Sr4Hg5La in P4/mmm | r²SCAN+rVV10 | calculated E_gap 0.0 eV
SnSi4O9 in C2, at p = 1.5 GPa | MGGAC (remark: doubtful) | orientationally averaged effective hole mass (harmonic average) 2.550 mₑ
Ti2Co in I4/mmm, +2.4% [110] uniaxial strain | PBEsol | mean ε_trans -0.747 %
CdAg3 in Cmcm | HSE06 | DOS within ~0.2 eV of E_F 0.183 states/eV per atom
ZnCd3SeTe3 in Amm2 | r²SCAN | orientationally averaged effective hole mass (harmonic average) 0.223 mₑ
CoTeCl in P-1, in the CoSeCl lattice | r²SCAN+rVV10 | mean NN distance 2.342 Å | average Te-site bond length (3 nearest neighbors) 2.449 Å
CoAuInSb in P-1 | PBEsol | formation energy per atom 0.0 eV per atom
CCl2F2 in Fdd2, at p = 2 GPa | rev-vdW-DF2 | calculated min. direct gap 5.316 eV
Ta4NbC5 in I4/m | r²SCAN | ρ 13.07 g/cc | mean NN distance 2.223 Å | a 7.069 Å | c-axis lattice parameter 4.457 Å | average Ta-site bond length (6 nearest neighbors) 2.230 Å
Cu2Ge3 in P63/mmc | PET-OMAD-S (machine-learned potential) | formation energy per atom 0.0 eV per atom
Hf2VS4Te2 in Cm | MS1 | DOS within ~0.2 eV of E_F 0.318 states/eV per atom | spin polarization P close to the Fermi level 52.85 % | maximum local spin moment 1.590 Bohr magnetons
gamma-Li3PO4 | r²SCAN | atomic volume 10 Å³ per atom [measured: volume 9.93 Å³/atom (diffraction)]
AmOI, sheet | HSE06 (remark: doubtful) | calculated E_gap 2.1 eV
Ir4SiGe in Pmn21 | LDA | DOS within ~0.4 eV of E_F 0.535 states/eV per atom
IrRhPt4Al8 in P2/m | HSE03 | calculated E_gap 0.0 eV
C2N2Te3 in Pnma, biaxially strained by +3.6% in the (100) plane | mTASK (remark: doubtful) | orientationally averaged effective hole mass (harmonic average) 1.338 mₑ
SbAs3Te6 in P21/m | PBEsol | formation energy per atom 0.0 eV per atom
K4IrS4 in C2/m | r²SCAN (remark: not the ground state) | lowest zone-center optical phonon frequency (negative if imaginary) 64.18 cm^-1
PtZrSe3Te in Pm, +1.5% uniaxial strain along [001] | r²SCAN+rVV10 | DOS within ~0.2 eV of E_F 0.133 states/eV per atom | strain energy per atom 1.346 meV atom⁻¹ | uniaxial stress (tension positive) 1.194 GPa
PtAgRu6 in P2/m, in the CoAgRu6 lattice | PBEsol | DOS within ~0.2 eV of E_F 0.880 states/eV per atom | Hill shear modulus 178.1 GPa | E_Hill 456.3 GPa | Voigt-Reuss-Hill Poisson ratio ν_VRH 0.281 | isotropic aggregate V_P 6.456 km/s | isotropic aggregate V_S 3.562 km/s
Cu7Ag in Fm-3m | LDA+SOC | Voigt-Reuss-Hill Poisson ratio ν_VRH 0.345 | isotropic aggregate V_P 5.144 km/s | isotropic aggregate V_S 2.500 km/s | Debye temperature from elastic constants 369.5 K
face-centered cubic Pt, under uniaxial strain of -3.6% in the [001] direction, other dimensions fixed | r²SCAN | DOS within ~0.2 eV of E_F 1.656 states/eV per atom | mean Fermi speed 4.509 10⁵ m/s | strain energy per atom 20.87 meV atom⁻¹ | uniaxial stress (tension positive) -13.13 GPa
WTi2Mo2C5 in R3m, biaxially strained by -3.6% in the (0001) plane | PBEsol | DOS within ~0.2 eV of E_F 0.419 states/eV per atom | strain energy per atom 48.00 meV atom⁻¹ | mean in-plane normal stress in the tension-positive convention -22.12 GPa
Ca2AuO2Cl in R-3m, biaxially strained by -1% in the (0001) plane | HSE06 | electron effective mass m* 0.52 mₑ